DFT results

formula  symmetry  system  experimental value  method  remark  result
Ga7P2As3Sb2  R3m  -  -  r²SCAN  -  heat of formation -0.36 eV atom⁻¹
L12 PdCu3  -  -  -  PET-MAD-S 1.6 (machine-learned potential)  -  bulk modulus B 137 GPa
InPS2  R-3m  -  -  HSE06  -  electronic density of states near the Fermi level (within about 0.2 eV) 0.188 states/eV per atom; average electron speed at the Fermi level 8.162 10⁵ m/s
ZnAl2Se4  R-3m  (0001) biaxial strain, ε = +2%  unstrained ZnAl2Se4 (I-4): volume 23.58 Å³/atom (diffraction)  HSE06+D3  -  atomic volume 24.3 Å³/atom
RuNi2Al3  P-3m1  -  -  HSEsol  -  atomic volume 12.0 Å³/atom
zeta-Mn2N  Pbcn  -  -  HSE03  doubtful: it relaxed to a cell whose proportions differ from the given one's by over 8%  calculated VBM–CBM gap 0.00 eV
TiMo2AlC2 MAX phase  -  -  -  HISS  -  electronic density of states near the Fermi level (within about 0.4 eV) 0.342 states/eV per atom
ZrNbSiGe  Pmmm  (100) biaxial strain, ε = -0.5%  -  PBEsol  -  electronic density of states near the Fermi level (within about 0.2 eV) 0.578 states/eV per atom; average electron speed at the Fermi level 5.179 10⁵ m/s; total energy per atom referenced to zero strain 0.497 meV per atom; mean in-plane stress σ∥ (positive = tensile) -0.900 GPa
Cu2AlBO4  I-4  -  -  AK13  doubtful  average ε∞ 4.065; static refractive index n(0) averaged over directions 2.016
AgInTe2  Pca21  -  AgInTe2 (chalcopyrite, I-42d): refractive index 3.4  HLE17  -  absorption edge at α = 10 μm⁻¹ 1.469 eV; reflectance at 589 nm 26.76 %; index of refraction at 589 nm 2.772; 589 nm extinction coefficient 0.954; index of refraction at 193 nm 1.679; 193 nm extinction coefficient 1.887
BaZrS4  C2/c  -  -  PBEsol  -  heat of formation -1.44 eV atom⁻¹
Co3Au3Sn2  Pm  uniaxial strain ∥ [010]: -2%  -  HSE06  -  magnetic moment per atom 0.00 μB per atom
FePtNiSi3  Pmm2  -  -  PBEsol  -  atomic volume 13.5 Å³/atom
TmMg3  Pm-3m  -  -  PBEsol+SOC  -  magnetic moment per atom 0.27 μB per atom
InB3P3As  Cm  -  -  HSE12s  -  calculated VBM–CBM gap 0.42 eV
BaSrNiSbO6  F-43m  +2% biaxial strain in the (001) plane  -  r²SCAN  -  ρ 6.509 g/cc; avg. NN distance rNN 2.145 Å; shortest Sr nearest-neighbour distance 2.813 Å; longest Sr bond length in the first coordination shell 2.860 Å; lattice strain perpendicular to the (001) planes -1.376 %
MnBr3  R-3  ferromagnetic  -  vdW-DF-cx  -  maximum local spin moment 3.869 Bohr magnetons
W2O3I2Br2  P1  -  -  rev-vdW-DF2  -  atomic volume 24.7 Å³/atom
SrCaFeN2  C2/m  uniaxial strain ∥ [100]: -0.75%  -  r²SCAN  -  calculated minimum direct band gap 1.311 eV
KNa2Cl3  P-3m1  -  -  r²SCAN  -  atomic volume 24.7 Å³/atom
ScGaAl2O6  P-3m1  -  -  PBEsol  -  calculated minimum direct band gap 3.373 eV
CoNi2Al8  P-1  -  -  HSE06  -  electronic density of states near the Fermi level (within about 0.4 eV) 0.264 states/eV per atom
CrMnPd6  P4/mmm  using the CrMnNi6 cell parameters  -  TPSS  -  electronic density of states near the Fermi level (within about 0.2 eV) 0.751 states/eV per atom; spin polarization near the Fermi level 54.40 %; maximum local spin moment 3.238 Bohr magnetons
BiGa2FeO6  R3  -  -  HSE06  not the ground state  elastic stiffness c44 61.92 GPa; maximum local spin moment 4.173 Bohr magnetons; ν (Hill average) 0.319; longitudinal acoustic velocity (polycrystalline average) 5.920 km s⁻¹; shear sound speed (polycrystalline) 3.055 km s⁻¹; θD from elastic constants 457.5 K
C12H16Cl4N2O6Pt  P-1  -  -  PET-MAD-S 1.6+D3(BJ) (machine-learned potential)  -  lowest optical phonon frequency at Γ (imaginary shown as negative) 37.35 cm⁻¹
LaNa2BiS4  P-1  uniaxial strain ∥ [001]: -2%  -  HSE06  -  calculated minimum direct band gap 3.418 eV
C10H14O4Pt  P-1  (001) in-plane biaxial strain of -2.4%, no out-of-plane cell relaxation  -  rVV10  doubtful  directionally averaged hole effective mass (harmonic mean) 2.091 m_0
Ga5P2As2Sb  C2  -  -  MACE-MPA-0 (machine-learned potential)  -  lowest optical phonon frequency at Γ (imaginary shown as negative) 83.27 cm⁻¹
Sc2Pd4ZnIn  R-3m  -  -  PET-OMAD-S (machine-learned potential)  -  atomic volume 16.2 Å³/atom
MoMnFeZn  F-43m  -  -  LDA  -  magnetic moment per atom 0.18 μB per atom
HfFe6Ge4Si2  P6/mmm  -  -  r²SCAN  doubtful: this method may have relaxed the cell to another structure than the given one  atomic volume 13.5 Å³/atom
RuCu3Al3  R3m  -  -  r²SCAN  -  a-axis length 2.761 Å; c-axis length 42.51 Å; ρ 6.613 g/cc; avg. NN distance rNN 2.562 Å